tetragonal TaNbPd2 (P4mm)
functional: r2SCAN+SOC
mean atomic volume: 16 Å^3/atom

triclinic SiGeN2O (P1)
functional: DFT (PBEsol)
mean atomic volume: 12 Å^3/atom

fluorite-type barium bromide (Fm-3m)
functional: LAK
mean atomic volume: 39 Å^3/atom
observed: BaBr2 (Pnma): volume = 33.90 Å³/atom (diffraction)

tetragonal Mg3GeSe4 (I-42m)
functional: rMS-RPBEl
mean atomic volume: 28 Å^3/atom

Ga4P2AsSb (P-4m2)
functional: DFT (PBEsol)
mean atomic volume: 23 Å^3/atom

monoclinic La3Y3Bi3Te2Se (Cm)
functional: vdW-DF-cx
mean atomic volume: 31 Å^3/atom

trigonal Cd3Sn3Se5Te (P3m1)
functional: DFT (PBEsol)
mean atomic volume: 33 Å^3/atom

rhombohedral Lu2C3N6 (R32), +0.75% (10-10) biaxial strain
functional: PET-MAD-S 1.6 (machine-learned potential)
mean atomic volume: 15 Å^3/atom
observed: unstrained Lu2C3N6 (R32): volume = 15.16 Å³/atom (293 K, diffraction)